First-principles data

crystal	symmetry	case	method	remark	result	measured
RbUAuSe3	Cmcm	(110) surface, 4.0 Å film	PET-OMat-S (machine-learned potential)	-	surface formation energy 0.5 J/m^2	-
AgCu3	P4/mmm, tetragonal	-	r²SCAN	-	cell parameter a 2.711 Å; c 7.044 Å	-
K2CuVSe4	Fddd, orthorhombic	(1 0 0)-oriented surface, 4.2 Å film	GGA-PBEsol	-	IP 3.8 eV	-
V7Ru5	Cmmm, orthorhombic	(0 1 0)-oriented surface, 12.6 Å film	HISS	doubtful: it includes the strain energy of another functional's geometry	surface formation energy 2.8 J/m^2	-
TaW3S5Se3	P1, triclinic	neutral Se monovacancy (site 1 of 3), 24-atom cell, from the pure elements	r2SCAN+D3(BJ)	-	formation energy 3.4 eV	-
CuMoO4	Cmcm	(110) surface, 14.4 Å film	GGA-PBEsol	-	surface formation energy 2.1 J/m^2	-
CuRh2O4	Fd-3m	neutral Rh vacancy, 28-atom cell	r²SCAN	-	average nearest-neighbor outward relaxation at the defect site 0.175 Å; maximum change in position of a host atom 0.229 Å	-
ordered Zn0.5Hg1.5GeTe4	C2, monoclinic	-	BLYP+D3	doubtful: it includes the strain energy of another functional's geometry	heat of formation -0.1 eV atom⁻¹	-
Ti3Mo2Ni	P4/mmm, tetragonal	-	LDA	-	DOS near EF (about ±0.4 eV) 1.105 states/eV per atom	-
Rh2ZnB	Cmcm, orthorhombic	(1 1 0)-oriented surface, 8.4 Å film	r²SCAN	-	work function Φ 4.2 eV	-
ordered Sn0.25Ge0.75Se0.75Te0.25	R3m, rhombohedral	-	BEEF-vdW	doubtful: it includes the strain energy of another functional's geometry	heat of formation -0.2 eV atom⁻¹	-
TiMoCo6	P4/mmm, tetragonal	substitutional Fe on the Co site (next to 8 Co, 2 Mo and 2 Ti), 1 in 24	r²SCAN	doubtful: the cells may be in different spin or electronic states, so their differences needn't come from the stated change	DOS near EF (about ±0.4 eV) 0.750 states/eV per atom; total magnetic moment per cell 15.61 Bohr magnetons	-
SrCuTeO6	P312, trigonal	neutral H in an interstitial position, 27-atom cell, from the pure elements	SevenNet-l3i5 (machine-learned potential)	-	formation energy -1.5 eV	-
Pb2SeTe	R3m	(11-20) surface, 6.5 Å film	HSE06	-	theoretical minimum direct band gap 1.586 eV	bulk PbSe0.5Te0.5 (alloy, Fm-3m): band gap 0.3 eV (300 K, optical gap)
Ta3Nb4Rh	P4/mmm	(110) surface, 11.5 Å film	r2SCAN+SOC	-	DOS near EF (about ±0.2 eV) 1.101 states/eV per atom	-
SrMn2F6	P-31m, trigonal	(10-11)-oriented surface, 3.5 Å film	GGA-PBEsol	-	IP 4.5 eV	-
ordered WS0.5Se0.5Te	P3m1, trigonal	neutral W monovacancy (next to 3 S and 3 Se), 24-atom cell	rev-vdW-DF2	doubtful: the moment doesn't fit the electron count, so bands are partly filled on this k-mesh	total magnetic moment per cell 0.527 Bohr magnetons; highest spin magnetic moment among all atomic sites 0.052 Bohr magnetons	-
BaPdAg2	R-3m	(11-20) surface, 6.9 Å film	HSE06	-	DOS near EF (about ±0.2 eV) 0.410 states/eV per atom	-
HfSnS2Te2	P3m1	neutral Sn-on-Hf antisite, 24-atom cell, from the pure elements	r2SCAN+rVV10	doubtful: it includes the strain energy of another functional's geometry	formation energy 3.6 eV	-
ZrPd2In	-	(110) film, about 9 Å thick	HSE06	-	theoretical band-gap energy 0.0 eV	-
AgPt3AlGa	Pmc21, orthorhombic	-	SevenNet-l3i5 (machine-learned potential)	-	heat of formation -0.6 eV atom⁻¹	-
YCu4P2	P42/mnm, tetragonal	(0 0 1)-oriented surface, 3.7 Å film	PET-OMat-S (machine-learned potential)	-	surface formation energy 1.2 J/m^2	-
LaY2Lu3O9	Cm, monoclinic	neutral Lu monovacancy (site 2 of 3), 30-atom cell	HSE06	-	average nearest-neighbor outward relaxation at the defect site 0.197 Å; maximum change in position of a host atom 0.314 Å	-
Co4Ni3	Immm	(100) surface, 3.6 Å film	vdW-DF2	-	DOS near EF (about ±0.2 eV) 1.285 states/eV per atom; spin polarisation of the electronic states near the Fermi level -78.97 %; highest spin magnetic moment among all atomic sites 1.837 Bohr magnetons	-
TiWCN	P3	-	HSE06	-	DOS near EF (about ±0.4 eV) 0.267 states/eV per atom	-
VRh2Ga	I4/mmm, tetragonal	(1 0 0)-oriented surface, 5.9 Å film	HSE06	-	DOS near EF (about ±0.2 eV) 0.468 states/eV per atom; spin polarisation of the electronic states near the Fermi level 18.51 %; highest spin magnetic moment among all atomic sites 2.204 Bohr magnetons	-
ordered MgZr0.5Ti0.5O3	P21/c, monoclinic	-	r²SCAN	doubtful	effective mass of electrons 1.24 m0	-
ordered Mg0.5Hg0.5SnTe2	P2/m, monoclinic	-	AM05	-	DOS near EF (about ±0.4 eV) 0.314 states/eV per atom	-
LaAg3Al2	P6/mmm	Si substituting for Al, 1 in 12	r²SCAN	-	cell parameter a 5.747 Å; c 4.236 Å; average nearest-neighbor distance at the 6-coordinate dopant site 2.670 Å; ΔV_atom/V_atom -0.200 %	-
YIrZn	Cmcm, orthorhombic	(1 0 0)-oriented surface, 6.2 Å film	HSEsol	-	DOS near EF (about ±0.2 eV) 0.344 states/eV per atom	-
Sr4PSbCl2	P2/m, monoclinic	-	GGA-PBEsol	-	bulk modulus 29 GPa	-
Ga2Al4AsSb5	Pmm2, orthorhombic	neutral Al monovacancy (site 2 of 3), 24-atom cell	r²SCAN	-	average nearest-neighbor outward relaxation at the defect site -0.266 Å; maximum change in position of a host atom 0.361 Å	-